First-principles data

Within r²SCAN, the (110) face of Pt-Ni-Al compound PtNi4Al5 (P4/mmm) (8.2 Å thin film) is found to have a vacuum work function of 4.83 eV.

Within HSEsol, the lanthanum scandium tantalum oxide LaScTa2O8 (Cm) (remark: doubtful: it includes the strain energy of another functional's geometry) is found to have a ΔE_mix vs. Cmc21 LaTaO4 and Cmc21 ScTaO4 of 14.41 meV atom⁻¹.

The (11-20) surface of KSbO3 (R-3) (5.5 Å film) was studied in GGA-PBE, where its ⟨d_NN⟩ equals 2.080 Å, its geometric slab thickness excluding atomic radii equals 5.369 Å and its closest atom–atom distance equals 1.872 Å.

the zinc aluminum gallium oxide Zn3AlGaO6 (Pm) was studied in WC, where its calculated VBM–CBM gap equals 1.15 eV.

Within GGA-PBE, the (110) surface of TiSnS4 (Imma) (7.6 Å film) is found to have a ⟨d_NN⟩ of 2.402 Å, a geometric slab thickness excluding atomic radii of 5.780 Å and a closest atom–atom distance of 2.315 Å.

Within r²SCAN, In5P3Sb2 (Cm) is found to have a lattice parameter a of 14.41 Å, a lattice parameter b of 4.359 Å and a unit-cell parameter c of 10.68 Å.

the Co-Cu compound CoCu (P63/mmc) was studied in GGA-PBEsol, where its cell volume per atom equals 10.8 A^3/atom.

Within GGA-PBE, the (100) face of cadmium zinc sulfide Cd2ZnS3 (I-4m2) (8.1 Å thin film) is found to have an EA of 4.21 eV.

Within r²SCAN, the (11-20) face of tin lead silicide Sn2PbSi (R3m) (6.7 Å thin film) is found to have a N(E) within ~0.2 eV of E_F of 0.517 states/eV per atom.

Within GGA-PBE, a Bi_Si center (site 3 of 3) in 6H-SiC (sublattice concentration 1/24) is found to have a lattice parameter a of 3.124 Å, a unit-cell parameter c of 15.31 Å, a doped-site bond distance d_avg, averaged over the 4 nearest neighbours of 2.159 Å and a change in cell volume per atom of 2.736 %.

Within MS2, Al2In4As5P (P1) (remark: doubtful: it includes the strain energy of another functional's geometry) is found to have a ΔE_mix vs. Cm In6As5P and Cm Al6As5P of 3.673 meV atom⁻¹.

Br substituting for Te in PtSeTe (P3m1) (1 in 9) was studied in GGA-PBE (remark: doubtful: it relaxed to a cell whose proportions differ from the given one's by over 8%), where its N(E) within ~0.4 eV of E_F equals 0.345 states/eV per atom.

A v_In^{0} center in copper indium gallium oxide Cu2InGaO4 (P-3m1) (32-site supercell) was studied in GGA-PBEsol, where its calculated max. energy gap near E_F equals 0.447 eV and its calculated HOMO-LUMO gap equals 0.000 eV.

Within MACE-MPA-0 (machine-learned potential), the (010) face of Ta-W compound TaW (Cmmm) (6.9 Å thin film) is found to have a surface energy per unit area of 2.83 J m⁻².

a (100)-oriented In3PAsSb surface (Imm2) (10.9 Å thin film) was studied in r²SCAN, where its ionisation energy equals 4.86 eV.

Within r2SCAN+D3(BJ)-ATM, the (11-20) face of zirconium tantalum niobium nitride ZrTaNb2N4 (P3m1) (4.5 Å thin film) (remark: doubtful: it includes the strain energy of another functional's geometry) is found to have a surface energy per unit area of 2.90 J m⁻².

Within r²SCAN, a Ga_Ge center (next to 2 Ge and 2 Si) in SiGe (Pmma) (sublattice concentration 1/16) (remark: doubtful: it includes the strain energy of another functional's geometry) is found to have a substitution energy of 0.43 eV.

Within GGA-PBE, a (0001)-oriented trigonal Te surface (6.0 Å thin film) is found to have a calculated E_g (direct) of 0.864 eV. In the lab, bulk Te (hexagonal, P3121) shows a band gap of 0.33 eV.

Within PET-MAD-S 1.6 (machine-learned potential), the (11-20) surface of InAl2Sb3 (P3m1) (6.7 Å film) is found to have a surface energy per unit area of 0.59 J m⁻².

Within rigid-ion Morse (force field), the (100) face of magnesium zinc oxide Mg2Zn3O5 (C2/m) (3.4 Å thin film) is found to have a surface energy per unit area of 1.27 J m⁻².

CsCNS (Pnma) was studied in GGA-PBEsol, where its lattice parameter a equals 7.943 Å, its lattice parameter b equals 6.243 Å, its unit-cell parameter c equals 8.262 Å, its ρ equals 3.096 g cm⁻³, its ⟨d_NN⟩ equals 1.785 Å and its closest atom–atom distance equals 1.192 Å. Experiment gives it a = 7.978, b = 6.332, c = 8.332 Å (diffraction, on the paper's own axes) and a density of 2.98 g/cm³ (orthorhombic).

Within non-SCC DFTB+LJ (tight binding), a (11-20)-oriented C7Si surface (P3m1) (5.3 Å thin film) is found to have a calculated VBM–CBM gap of 0.50 eV.

Within GGA-PBEsol, the (010) surface of Zr2NbN3 (Immm) (6.8 Å film) (remark: doubtful) is found to have a N(E) within ~0.2 eV of E_F of 0.304 states/eV per atom.

the tin phosphide SnP3 (R-3m) was studied in GGA-PBEsol, where its N(E) within ~0.2 eV of E_F equals 0.235 states/eV per atom.